Calculated properties

Crystal, Symmetry, System, Functional, Calculated lowest direct bandgap [eV], experiment
h-BN, P63/mmc, +2% uniaxial strain along [0001], GW (G₀W₀@PBE), 5.281, "BN (hexagonal (h-BN), P63/mmc): smallest direct gap = 6.4 eV (film, 300 K, photocurrent spectroscopy)"
Pb₂TiSnO₆, P4mm, +2% biaxial strain parallel to (001), HSEsol, 3.024, -